Relaxed structures from a DFT study of Zr on Hf's site in HfSiO4 (I41/amd)

They can include metastable forms and reference structures, such as a clean host or a free molecule. Learned potentials proposed many of the starting structures, and made any amorphous part.

A periodic cell (Hf41O168Si42Zr, charge -1, atomic moments summing to 0.8 μB), relaxed in r2SCAN:
252
Lattice="-13.1625 0 5.9708 -6.5812 -13.1625 0 3.2906 3.2906 14.927" pbc="T T T"
O -4.414 -8.227 0.352
Si -3.289 -4.935 0.746
O -6.58 -10.394 1.14
O -6.58 -12.795 1.179
O -9.868 -12.737 1.824
O -3.28 -6.143 1.834
O -3.294 -3.716 1.825
Si -6.581 -11.563 2.24
Si -6.582 -4.89 2.24
Hf -3.291 -1.645 2.239
O -7.82 -8.227 2.706
O -5.338 -8.227 2.707
O -1.22 -1.664 2.658
O -5.361 -1.626 2.658
O -11.947 -11.52 3.319
O -7.794 -11.542 3.33
O -7.795 -4.91 3.329
O -5.368 -4.912 3.329
Hf -9.868 -11.514 3.731
Si -6.579 -8.227 3.744
Hf -9.869 -4.939 3.73
Hf -3.295 -4.939 3.732
Si -6.58 -1.636 3.733
O -9.871 -2.862 4.144
O -3.291 -2.863 4.147
O -3.288 -0.428 4.147
O -9.876 -9.449 4.151
O -9.877 -7.004 4.151
O -3.28 -7.004 4.152
O -13.142 -9.445 4.805
O -6.579 -9.446 4.827
O -13.142 -7.007 4.805
O -6.58 -7.008 4.826
O -6.58 -2.852 4.814
O -6.581 -0.423 4.817
O -0.002 -0.439 4.815
Hf -13.161 -11.512 5.225
Hf -6.581 -11.518 5.224
Si -9.866 -8.227 5.22
Hf -13.162 -4.94 5.223
Hf -6.582 -4.935 5.224
Si -9.871 -1.647 5.224
Si -3.29 -1.645 5.224
O -17.659 -11.527 5.63
O -15.231 -11.515 5.641
O -11.087 -11.521 5.639
O -8.654 -11.517 5.642
O -11.088 -4.932 5.638
O -8.655 -4.935 5.642
O -4.509 -4.935 5.642
O -2.075 -4.934 5.641
O -15.175 -8.227 6.283
O -11.076 -8.228 6.309
O -8.651 -8.227 6.304
O -4.503 -8.227 6.305
O -11.085 -1.654 6.305
O -8.654 -1.646 6.303
O -4.506 -1.644 6.305
O -2.075 -1.646 6.306
Si -16.451 -11.519 6.717
Si -9.871 -11.518 6.718
Hf -13.147 -8.228 6.72
Hf -6.579 -8.226 6.715
Si -9.873 -4.937 6.718
Si -3.292 -4.936 6.719
Hf -13.163 -1.659 6.712
Hf -6.582 -1.644 6.716
O -13.154 -10.304 7.132
O -6.581 -10.301 7.136
O -13.156 -6.157 7.132
O -6.584 -6.152 7.135
O -13.163 -3.729 7.129
O -6.584 -3.718 7.13
O -6.581 0.427 7.134
O 0.001 0.427 7.131
O -16.442 -10.311 7.806
O -9.871 -10.302 7.799
O -9.873 -6.153 7.798
O -3.292 -6.153 7.797
O -9.872 -3.721 7.799
O -3.293 -3.718 7.797
O -9.873 0.423 7.794
O -3.291 0.428 7.797
Si -13.161 -11.519 8.212
Hf -16.464 -8.227 8.19
Hf -9.869 -8.228 8.208
Hf -3.291 -8.226 8.21
Si -13.163 -4.942 8.21
Si -6.584 -4.934 8.209
Hf -9.874 -1.646 8.21
Hf -3.292 -1.646 8.212
Si 0 1.644 8.211
O -14.378 -8.23 8.621
O -11.941 -8.229 8.631
O -7.798 -8.228 8.623
O -5.365 -8.229 8.622
O -11.943 -1.665 8.63
O -7.799 -1.646 8.622
O -5.366 -1.644 8.622
O -1.217 -1.644 8.622
O -18.529 -11.543 9.301
O -14.377 -11.522 9.292
O -11.944 -11.518 9.291
O -14.378 -4.936 9.291
O -11.947 -4.94 9.289
O -7.801 -4.934 9.29
O -5.367 -4.933 9.285
O -1.217 1.641 9.289
O 1.217 1.644 9.29
Hf -16.456 -11.513 9.702
Si -13.166 -8.229 9.701
Si -6.581 -8.228 9.701
Hf -9.874 -4.937 9.704
Hf -3.294 -4.936 9.705
Si -13.163 -1.655 9.704
Si -6.583 -1.645 9.701
Si -0.001 -1.644 9.701
Hf -3.29 1.644 9.704
O -16.443 -9.449 10.123
O -9.869 -9.445 10.116
O -9.871 -7.011 10.116
O -3.291 -7.013 10.114
O -9.87 -2.863 10.118
O -3.292 -2.858 10.114
O -9.869 -0.429 10.115
O -3.291 -0.428 10.113
O -13.164 -9.445 10.782
O -6.586 -9.445 10.779
O -13.165 -7.013 10.782
O -6.582 -7.011 10.777
O -13.164 -2.869 10.786
O -6.583 -2.862 10.777
O -6.584 -0.428 10.78
O 0.003 -0.427 10.779
Si -16.45 -8.227 11.192
Si -9.872 -8.227 11.195
Si -3.291 -8.228 11.198
Hf -13.168 -4.94 11.194
Hf -6.583 -4.936 11.195
Si -9.871 -1.644 11.195
Si -3.291 -1.643 11.199
Hf -6.582 1.644 11.196
Hf 0 1.645 11.196
O -17.669 -11.519 11.612
O -15.236 -11.52 11.611
O -11.097 -4.937 11.603
O -8.666 -4.936 11.605
O -4.511 -4.936 11.593
O -2.074 -4.935 11.592
O -4.508 1.644 11.608
O -2.075 1.644 11.607
O 2.075 1.648 11.607
O -15.236 -8.227 12.277
O -11.091 -8.228 12.271
O -8.657 -8.226 12.275
O -4.514 -8.236 12.267
O -11.09 -1.643 12.273
O -8.656 -1.643 12.275
O -4.514 -1.635 12.268
O -2.069 -1.634 12.268
Hf -13.165 -8.228 12.686
Hf -6.578 -8.223 12.687
Si -9.883 -4.935 12.686
Si -3.292 -4.936 12.676
Hf -13.163 -1.647 12.687
Hf -6.578 -1.648 12.688
Hf -0.004 -1.649 12.688
Si -9.872 1.645 12.689
Si -3.291 1.642 12.689
O -13.164 -10.3 13.1
O -6.586 -10.301 13.098
O -13.166 -6.154 13.1
O -6.606 -6.149 13.088
O -13.164 -3.72 13.101
O -6.606 -3.721 13.088
O -6.586 0.431 13.099
O 0.003 0.43 13.098
O -3.291 -6.177 13.713
O -3.292 -3.694 13.713
O -16.453 -10.301 13.767
O -9.874 -10.295 13.76
O -9.893 -6.154 13.76
O -9.893 -3.715 13.759
O -9.872 0.429 13.768
O -3.291 0.43 13.768
Hf -9.873 -8.222 14.18
Hf -3.29 -8.214 14.2
Si -13.169 -4.937 14.18
Si -6.627 -4.935 14.177
Hf -3.29 -1.657 14.2
Hf -9.873 -1.646 14.18
Si -6.583 1.646 14.18
Si -0.001 1.645 14.179
O -14.38 -8.229 14.593
O -11.949 -8.228 14.591
O -7.803 -8.224 14.596
O -5.375 -8.236 14.585
O -11.948 -1.643 14.591
O -7.803 -1.646 14.596
O -5.375 -1.635 14.585
O -1.206 -1.635 14.585
O -7.859 -4.934 15.237
O -14.387 -4.936 15.253
O -11.957 -4.936 15.262
O -5.458 -4.936 15.277
O -7.8 1.646 15.259
O 1.215 1.638 15.259
O -5.368 1.653 15.259
O -1.216 1.653 15.258
Si -13.164 -8.227 15.672
Si -6.583 -8.227 15.673
Hf -9.884 -4.933 15.678
Zr -3.29 -4.936 15.673
Si -6.583 -1.642 15.673
Hf -9.872 1.648 15.674
Hf -3.291 1.659 15.668
O -16.453 -9.443 16.084
O -9.874 -9.434 16.084
O -9.879 -7.007 16.087
O -9.879 -2.855 16.084
O -3.291 -2.769 16.067
O -9.874 -0.425 16.087
O -3.291 -0.367 16.106
O -13.164 -7.01 16.748
O -13.164 -2.861 16.748
O -6.58 -0.422 16.749
O -13.161 -9.443 16.752
O -6.591 -7.019 16.76
O -6.591 -2.851 16.76
Hf -6.566 -4.935 17.145
Si -9.873 -8.222 17.168
Hf -13.164 -4.936 17.167
Si -9.873 -1.642 17.166
Hf -6.579 1.647 17.167
O -11.083 -4.934 17.581
O -8.648 -4.934 17.572
O -8.655 1.647 17.578
O -4.509 1.664 17.585
O -15.232 -8.236 18.24
O -11.089 -8.225 18.247
O -11.09 -1.644 18.245
O -8.656 -1.639 18.244
Hf -13.167 -8.224 18.66
Si -9.858 -4.935 18.655
Si -9.871 1.649 18.659
O -13.14 -6.15 19.061
O -13.141 -3.722 19.061
O -6.579 2.861 19.072
O -9.871 0.425 19.732
O -9.871 2.861 19.74
Si -13.117 -4.936 20.149
O -11.941 -1.648 20.567

A periodic cell (Hf15O64Si16Zr), relaxed in HSE06 with forces of up to 0.14 eV/Å left:
96
Lattice="6.5812 -6.5812 5.9708 6.5812 6.5812 5.9708 -6.5812 -6.5812 5.9708" pbc="T T T"
O -1.212 -1.646 2.655
O 1.213 -1.646 2.655
Si 0 -1.646 3.731
Hf 3.292 1.645 3.734
O 3.291 -2.86 4.147
O 3.291 -0.433 4.146
O 0 -2.859 4.807
O 0 -0.434 4.807
Hf 0.001 -4.937 5.225
Si 3.288 -1.646 5.221
O -4.503 -4.937 5.639
O -2.078 -4.937 5.639
O 2.079 -4.937 5.64
O 4.504 -4.937 5.641
O 2.078 1.644 5.64
O 4.504 1.644 5.641
O 2.076 -1.646 6.298
O 4.498 -1.646 6.301
Si -3.29 -4.937 6.716
Si 3.291 -4.937 6.717
Hf 0.001 -1.646 6.718
Zr 6.58 -1.645 6.717
Si 3.291 1.645 6.716
Hf 6.58 4.934 6.715
O 6.582 -6.152 7.134
O 0 -6.149 7.133
O 0 -3.724 7.131
O 6.582 -3.729 7.131
O 6.582 0.437 7.13
O 6.582 2.86 7.135
O -3.29 -6.149 7.793
O 3.291 -6.149 7.793
O -3.29 -3.725 7.793
O 3.291 -3.724 7.793
O 3.291 0.431 7.792
O 3.291 2.857 7.793
Hf -3.29 -8.228 8.21
Hf 3.291 -8.228 8.206
Si 0.001 -4.936 8.209
Si 6.581 -4.94 8.211
Hf 3.29 -1.646 8.209
Si 6.581 1.647 8.21
O -1.212 -8.227 8.624
O 1.213 -8.228 8.624
O -1.212 -1.646 8.625
O 1.213 -1.646 8.626
O 5.368 -1.647 8.629
O 7.795 -1.646 8.628
O -1.212 -4.936 9.285
O 1.212 -4.936 9.286
O 5.369 -4.937 9.287
O 7.794 -4.937 9.286
O 5.369 1.644 9.287
O 7.794 1.644 9.286
Si 0 -8.228 9.7
Hf 3.29 -4.936 9.7
Si 0 -1.646 9.701
Si 6.582 -1.646 9.703
Hf 3.29 1.643 9.699
Hf 9.873 1.643 9.703
O 3.291 -9.44 10.117
O 3.291 -7.015 10.117
O 3.29 -2.858 10.118
O 9.873 -2.859 10.118
O 3.29 -0.434 10.119
O 9.873 -0.433 10.118
O 0 -9.441 10.775
O 0.001 -7.014 10.775
O 0 -2.859 10.778
O 6.582 -2.859 10.779
O 0.001 -0.434 10.778
O 6.581 -0.434 10.779
Hf 0 -11.519 11.193
Si 3.294 -8.227 11.193
Hf -0.001 -4.936 11.194
Hf 6.583 -4.936 11.196
Si 3.291 -1.646 11.195
Si 9.873 -1.646 11.194
O 2.078 -4.937 11.61
O 4.503 -4.937 11.61
O 2.084 -8.228 12.273
O 4.506 -8.228 12.27
O 2.079 -1.646 12.272
O 4.503 -1.646 12.271
O 8.66 -1.646 12.27
O 11.085 -1.646 12.271
Si 3.291 -4.937 12.687
Hf 6.583 -1.646 12.687
O 6.581 -6.149 13.103
O 6.581 -3.724 13.104
O 3.291 -6.15 13.763
O 3.291 -3.725 13.764
Hf 3.291 -8.227 14.184
Si 6.582 -4.937 14.18
O 5.369 -4.938 15.256
O 7.794 -4.938 15.256

A periodic cell (Hf15O64Si16Zr, charge -1, net moment 1 μB), relaxed in HSE06 with forces of up to 0.13 eV/Å left:
96
Lattice="6.5812 -6.5812 5.9708 6.5812 6.5812 5.9708 -6.5812 -6.5812 5.9708" pbc="T T T"
O -1.215 -1.646 2.658
O 1.216 -1.646 2.659
Si 0 -1.646 3.731
Hf 3.292 1.645 3.729
O 3.274 -2.858 4.138
O 3.274 -0.435 4.139
O 0 -2.862 4.803
O 0 -0.431 4.804
Hf -0.001 -4.932 5.224
Si 3.258 -1.646 5.222
O -4.495 -4.943 5.635
O -2.074 -4.935 5.645
O 2.075 -4.936 5.645
O 4.496 -4.943 5.634
O 2.075 1.643 5.644
O 4.496 1.651 5.634
O 2.031 -1.646 6.283
O 4.424 -1.646 6.316
Si -3.29 -4.937 6.717
Si 3.291 -4.937 6.716
Hf -0.001 -1.646 6.725
Zr 6.582 -1.646 6.716
Si 3.291 1.644 6.716
Hf 6.583 4.935 6.708
O 0.001 -6.15 7.138
O 6.581 -3.804 7.117
O 0.001 -3.728 7.135
O 6.581 0.512 7.117
O 6.581 -6.197 7.15
O 6.581 2.905 7.15
O -3.292 -6.153 7.788
O 3.292 -6.153 7.788
O -3.284 -3.732 7.799
O 3.284 -3.732 7.799
O 3.284 0.439 7.799
O 3.292 2.86 7.788
Hf -3.296 -8.227 8.207
Hf 3.296 -8.227 8.21
Si 6.582 -4.97 8.211
Si 0 -4.937 8.216
Hf 3.309 -1.646 8.191
Si 6.582 1.677 8.211
O -1.215 -8.228 8.61
O 1.216 -8.228 8.609
O -1.215 -1.646 8.628
O 1.216 -1.646 8.627
O 5.347 -1.646 8.678
O 7.817 -1.646 8.678
O 5.37 -4.953 9.294
O 7.793 -4.953 9.294
O -1.218 -4.933 9.283
O 1.218 -4.932 9.282
O 5.37 1.661 9.294
O 7.793 1.661 9.295
Si 0 -8.227 9.69
Hf 3.291 -4.936 9.703
Si 0 -1.646 9.702
Si 6.581 -1.646 9.713
Hf 3.291 1.644 9.703
Hf 9.873 1.644 9.7
O 3.308 -9.439 10.109
O 3.307 -7.015 10.11
O 3.287 -2.864 10.121
O 9.876 -2.864 10.121
O 3.287 -0.428 10.121
O 9.877 -0.428 10.121
O 0 -9.462 10.725
O 0 -6.993 10.725
O 0 -2.862 10.776
O 6.582 -2.862 10.794
O 0 -0.431 10.776
O 6.582 -0.431 10.794
Hf 0.001 -11.5 11.214
Si 3.324 -8.227 11.193
Hf 0.001 -4.955 11.214
Hf 6.581 -4.942 11.194
Si 3.291 -1.646 11.188
Si 9.872 -1.646 11.188
O 2.086 -4.93 11.605
O 4.507 -4.938 11.616
O 2.158 -8.228 12.286
O 4.551 -8.227 12.253
O 2.082 -1.646 12.269
O 4.504 -1.646 12.265
O 8.659 -1.646 12.265
O 11.081 -1.646 12.27
Si 3.291 -4.937 12.687
Hf 6.581 -1.646 12.687
O 6.582 -6.146 13.105
O 6.582 -3.724 13.109
O 3.297 -6.142 13.769
O 3.29 -3.721 13.759
Hf 3.273 -8.228 14.16
Si 6.582 -4.936 14.186
O 5.364 -4.941 15.253
O 7.8 -4.941 15.253

A periodic cell (Hf15O64Si16Zr, charge +1, net moment 1 μB), relaxed in HSE06 with forces of up to 0.26 eV/Å left:
96
Lattice="6.5812 -6.5812 5.9708 6.5812 6.5812 5.9708 -6.5812 -6.5812 5.9708" pbc="T T T"
O -1.209 -1.645 2.658
O 1.209 -1.645 2.659
Si 0 -1.65 3.739
Hf 3.278 1.646 3.733
O 3.288 -2.857 4.148
O 3.284 -0.433 4.143
O 0 -2.862 4.813
O 0 -0.439 4.816
Hf 0 -4.938 5.218
Si 3.291 -1.643 5.22
O -4.504 -4.935 5.643
O -2.075 -4.938 5.641
O 2.075 -4.937 5.641
O 4.505 -4.935 5.643
O 2.081 1.646 5.642
O 4.509 1.635 5.641
O 2.089 -1.65 6.307
O 4.533 -1.617 6.273
Si -3.289 -4.935 6.716
Si 3.29 -4.935 6.716
Hf 0 -1.648 6.714
Si 3.293 1.643 6.719
Hf 6.582 4.947 6.729
Zr 6.58 -1.672 6.766
O 0.001 -6.164 7.143
O 6.582 -6.154 7.14
O 0 -3.731 7.141
O 6.582 -3.728 7.141
O 6.582 0.429 7.107
O 6.582 2.862 7.136
O -3.286 -6.146 7.797
O 3.286 -6.146 7.796
O -3.298 -3.717 7.791
O 3.298 -3.717 7.791
O 3.292 0.429 7.794
O 3.297 2.857 7.794
Hf -3.314 -8.229 8.205
Hf 3.315 -8.229 8.205
Si 0.001 -4.947 8.21
Si 6.582 -4.943 8.216
Hf 3.283 -1.639 8.218
Si 6.582 1.631 8.202
O -1.221 -8.246 8.635
O 1.222 -8.247 8.634
O 5.371 -1.655 8.626
O 7.792 -1.655 8.626
O -1.212 -1.641 8.626
O 1.213 -1.641 8.625
O -1.207 -4.941 9.299
O 1.208 -4.94 9.3
O 5.371 -4.941 9.292
O 7.792 -4.941 9.292
O 5.371 1.634 9.28
O 7.793 1.634 9.28
Si 0.001 -8.31 9.667
Hf 3.304 -4.936 9.703
Si 6.582 -1.652 9.706
Si 0 -1.629 9.697
Hf 3.295 1.645 9.704
Hf 9.869 1.645 9.704
O 3.294 -9.439 10.119
O 3.298 -7.014 10.114
O 3.28 -2.859 10.12
O 9.884 -2.859 10.12
O 3.288 -0.436 10.117
O 9.875 -0.436 10.117
O 0 -7.009 10.709
O 0 -9.444 10.797
O 6.582 -2.862 10.781
O 0 -2.841 10.779
O 0 -0.428 10.781
O 6.582 -0.439 10.778
Hf 0 -11.537 11.202
Si 3.291 -8.224 11.19
Hf 0 -4.859 11.211
Hf 6.581 -4.943 11.203
Si 3.289 -1.646 11.197
Si 9.875 -1.646 11.196
O 2.073 -4.946 11.612
O 4.501 -4.935 11.613
O 2.048 -8.198 12.241
O 4.492 -8.231 12.278
O 2.075 -1.643 12.274
O 4.502 -1.647 12.273
O 8.661 -1.647 12.272
O 11.088 -1.643 12.274
Si 3.289 -4.938 12.69
Hf 6.582 -1.646 12.656
O 6.582 -6.147 13.104
O 6.582 -3.716 13.115
O 3.289 -6.152 13.765
O 3.285 -3.724 13.764
Hf 3.298 -8.22 14.189
Si 6.582 -4.938 14.185
O 5.369 -4.935 15.262
O 7.794 -4.935 15.262

A periodic cell (Hf15O64Si16Zr, charge +2), relaxed in HSE06 with forces of up to 0.16 eV/Å left:
96
Lattice="6.5812 -6.5812 5.9708 6.5812 6.5812 5.9708 -6.5812 -6.5812 5.9708" pbc="T T T"
O -1.189 -1.683 2.641
O 1.225 -1.653 2.687
Si -0.006 -1.664 3.743
Hf 3.286 1.631 3.748
O 3.289 -2.844 4.149
O 3.257 -0.426 4.154
O -0.058 -2.859 4.842
O -0.065 -0.464 4.835
Hf -0.009 -4.949 5.222
Si 3.227 -1.638 5.219
O -2.089 -4.915 5.645
O 2.068 -4.884 5.628
O 4.5 -4.914 5.639
O 4.521 1.613 5.642
O -4.516 -4.901 5.654
O 2.088 1.644 5.652
O 2.032 -1.656 6.31
O 4.453 -1.59 6.292
Si -3.298 -4.905 6.729
Si 3.281 -4.904 6.705
Hf -0.008 -1.664 6.71
Si 3.305 1.636 6.724
Hf 6.617 4.931 6.748
Zr 6.399 -1.733 6.822
O 0.037 -6.166 7.126
O 6.581 -6.168 7.145
O 6.535 0.411 7.093
O 6.593 2.841 7.13
O 6.594 -3.752 7.169
O -0.052 -3.73 7.161
O -3.274 -6.123 7.806
O 3.274 -6.127 7.755
O -3.331 -3.686 7.812
O 3.303 -3.69 7.791
O 3.278 0.425 7.807
O 3.329 2.852 7.791
Hf 3.345 -8.218 8.142
Hf -3.279 -8.211 8.23
Si 0.009 -4.964 8.215
Si 6.592 -4.976 8.238
Si 6.566 1.613 8.201
Hf 3.247 -1.625 8.252
O 1.267 -8.377 8.571
O 1.208 -1.658 8.623
O 7.807 -1.662 8.556
O -1.191 -1.649 8.624
O -1.165 -8.131 8.719
O 5.361 -1.674 8.673
O -1.173 -5.038 9.339
O 7.799 -4.978 9.312
O 1.221 -4.926 9.295
O 5.378 -4.93 9.3
O 5.361 1.62 9.287
O 7.778 1.628 9.278
Si 0.097 -8.427 9.646
Hf 3.311 -4.884 9.68
Si 6.627 -1.663 9.702
Si 0.019 -1.645 9.709
Hf 3.285 1.651 9.706
Hf 9.857 1.671 9.705
O 3.396 -6.964 9.994
O 3.24 -9.414 10.103
O 9.919 -2.855 10.147
O 3.294 -2.831 10.139
O 3.285 -0.421 10.141
O 9.894 -0.427 10.144
O -0.094 -9.495 10.808
O 0.621 -7.184 10.809
O 0.012 -2.854 10.788
O 6.638 -2.869 10.777
O 0.019 -0.452 10.79
O 6.626 -0.447 10.764
Si 3.247 -8.135 11.047
Hf -0.014 -11.578 11.202
Hf 6.58 -4.951 11.211
Hf 0.029 -4.84 11.214
Si 3.313 -1.627 11.226
Si 9.908 -1.639 11.217
O 2.088 -4.923 11.612
O 4.502 -4.946 11.618
O 1.634 -7.784 11.671
O 4.169 -8.201 12.338
O 2.102 -1.638 12.305
O 4.531 -1.634 12.301
O 8.689 -1.642 12.264
O 11.124 -1.64 12.274
Si 3.295 -4.936 12.701
Hf 6.612 -1.656 12.662
O 6.572 -6.176 13.105
O 6.546 -3.735 13.113
O 3.235 -6.159 13.776
O 3.315 -3.719 13.779
Si 6.567 -4.96 14.18
Hf 3.356 -8.208 14.323
O 5.357 -4.979 15.257
O 7.779 -4.93 15.262

A periodic cell (Hf15O64Si16Zr, charge -2), relaxed in HSE06:
96
Lattice="6.5812 -6.5812 5.9708 6.5812 6.5812 5.9708 -6.5812 -6.5812 5.9708" pbc="T T T"
O -1.207 -1.648 2.663
O 1.223 -1.644 2.653
Si 0.011 -1.645 3.728
Hf 3.292 1.636 3.728
O 3.27 -2.864 4.126
O 3.276 -0.441 4.142
O 0.007 -2.864 4.793
O 0.012 -0.433 4.804
Hf 0.01 -4.934 5.223
Si 3.259 -1.66 5.216
O -4.487 -4.935 5.641
O -2.068 -4.934 5.636
O 2.087 -4.934 5.646
O 4.502 -4.93 5.625
O 2.084 1.645 5.648
O 4.5 1.659 5.624
O 2.045 -1.659 6.286
O 4.446 -1.661 6.293
Si -3.276 -4.934 6.714
Si 3.306 -4.932 6.714
Hf -0.001 -1.652 6.719
Zr 6.574 -1.663 6.712
Si 3.303 1.649 6.714
Hf 6.585 4.925 6.707
O -0.003 -6.155 7.132
O 6.578 -6.192 7.141
O 6.577 -3.791 7.134
O 0 -3.738 7.137
O 6.567 0.467 7.112
O 6.579 2.871 7.146
O -3.28 -6.154 7.779
O 3.304 -6.151 7.782
O -3.266 -3.738 7.803
O 3.305 -3.735 7.802
O 3.302 0.438 7.787
O 3.302 2.856 7.792
Hf -3.288 -8.229 8.201
Hf 3.303 -8.227 8.205
Si 6.576 -4.978 8.212
Si -0.001 -4.947 8.211
Hf 3.315 -1.647 8.187
Si 6.575 1.646 8.205
O -1.209 -8.222 8.618
O 1.221 -8.216 8.607
O -1.203 -1.644 8.633
O 1.228 -1.639 8.623
O 5.372 -1.647 8.67
O 7.827 -1.641 8.658
O 5.372 -4.967 9.301
O 7.796 -4.962 9.285
O -1.213 -4.947 9.285
O 1.221 -4.941 9.273
O 5.371 1.638 9.295
O 7.795 1.638 9.279
Si 0.011 -8.217 9.69
Hf 3.291 -4.944 9.701
Si 0.017 -1.639 9.699
Si 6.602 -1.645 9.709
Hf 3.292 1.636 9.7
Hf 9.874 1.635 9.697
O 3.295 -9.447 10.103
O 3.293 -7.022 10.12
O 3.29 -2.869 10.112
O 9.871 -2.868 10.113
O 3.292 -0.435 10.123
O 9.879 -0.435 10.125
O 0.008 -9.448 10.728
O 0.014 -6.991 10.741
O 0.011 -2.859 10.765
O 6.596 -2.866 10.78
O 0.016 -0.428 10.776
O 6.601 -0.434 10.791
Hf 0.009 -11.504 11.21
Si 3.301 -8.243 11.193
Hf 0.008 -4.946 11.207
Hf 6.59 -4.943 11.196
Si 3.292 -1.657 11.186
Si 9.871 -1.657 11.187
O 2.092 -4.928 11.612
O 4.51 -4.933 11.607
O 2.123 -8.253 12.287
O 4.526 -8.239 12.252
O 2.089 -1.663 12.27
O 4.507 -1.657 12.258
O 8.663 -1.659 12.266
O 11.08 -1.657 12.262
Si 3.302 -4.935 12.685
Hf 6.585 -1.652 12.683
O 6.575 -6.147 13.098
O 6.581 -3.73 13.112
O 3.306 -6.146 13.757
O 3.305 -3.727 13.763
Hf 3.292 -8.23 14.162
Si 6.579 -4.945 14.184
O 7.802 -4.946 15.245
O 5.367 -4.947 15.256

A periodic cell (Hf15O64Si16Zr, charge +1, net moment 1 μB), relaxed in HSE06 with forces of up to 0.14 eV/Å left:
96
Lattice="6.5812 -6.5812 5.9708 6.5812 6.5812 5.9708 -6.5812 -6.5812 5.9708" pbc="T T T"
O -1.21 -1.675 2.644
O 1.211 -1.675 2.644
Si 0 -1.673 3.712
Hf 3.307 1.654 3.729
O 3.313 -2.85 4.139
O 3.245 -0.414 4.16
O -0.001 -2.856 4.812
O -0.001 -0.451 4.779
Hf 0 -4.902 5.194
Si 3.289 -1.639 5.219
O -2.069 -4.923 5.631
O 2.069 -4.923 5.632
O 2.035 1.704 5.647
O 4.481 1.677 5.638
O -4.495 -4.938 5.656
O 4.495 -4.938 5.656
O 4.492 -1.672 6.307
O 2.068 -1.637 6.293
Si -3.277 -4.927 6.718
Si 3.276 -4.927 6.718
Zr 6.581 -1.7 6.706
Hf -0.001 -1.632 6.715
Si 3.265 1.663 6.713
Hf 6.582 4.909 6.712
O 6.581 -6.188 7.141
O 0.001 -6.078 7.084
O 6.581 -3.769 7.096
O -0.001 -3.681 7.143
O 6.585 0.39 7.135
O 6.581 2.833 7.109
O -3.28 -6.138 7.794
O 3.279 -6.139 7.794
O -3.263 -3.719 7.798
O 3.263 -3.719 7.798
O 3.293 0.438 7.776
O 3.238 2.863 7.807
Hf -3.297 -8.208 8.209
Hf 3.298 -8.209 8.208
Si 6.581 -4.961 8.184
Si 0 -4.903 8.209
Hf 3.295 -1.639 8.206
Si 6.582 1.625 8.192
O 1.243 -8.064 8.648
O 5.372 -1.714 8.645
O 7.791 -1.716 8.646
O -1.204 -1.586 8.606
O 1.204 -1.587 8.607
O -1.243 -8.06 8.654
Si 0 -8.895 9.212
O -1.205 -4.931 9.288
O 1.206 -4.928 9.287
O 5.371 -4.942 9.26
O 7.791 -4.942 9.26
O 5.372 1.646 9.267
O 7.79 1.649 9.269
Hf 3.273 -4.927 9.7
Si 6.581 -1.698 9.718
Si 0 -1.628 9.688
Hf 3.301 1.639 9.708
Hf 9.861 1.639 9.708
O 3.268 -9.432 10.109
O 3.336 -6.996 10.13
O 3.277 -2.852 10.111
O 9.887 -2.853 10.11
O 3.317 -0.434 10.115
O 9.846 -0.434 10.114
O 0 -9.534 10.667
O -0.001 -2.847 10.749
O 6.582 -0.434 10.746
O 0 -0.472 10.818
O 6.581 -2.874 10.87
O 0 -6.934 10.998
Hf 6.581 -5 11.072
Hf 0 -11.606 11.234
Si 3.291 -8.22 11.189
Hf -0.001 -4.873 11.181
Si 3.295 -1.645 11.191
Si 9.869 -1.645 11.19
O 2.1 -4.904 11.608
O 4.545 -4.878 11.617
O 2.088 -8.253 12.277
O 4.512 -8.218 12.263
O 2.086 -1.651 12.271
O 11.077 -1.65 12.271
O 4.517 -1.64 12.262
O 8.647 -1.64 12.26
Hf 6.582 -1.48 12.619
Si 3.315 -4.918 12.684
O 6.581 -5.982 13.019
O 3.287 -6.143 13.747
O 3.343 -3.718 13.778
O 6.578 -3.428 13.804
Hf 3.285 -8.22 14.175
Si 6.58 -5.002 14.281
O 5.357 -5.105 15.318
O 7.805 -5.103 15.317
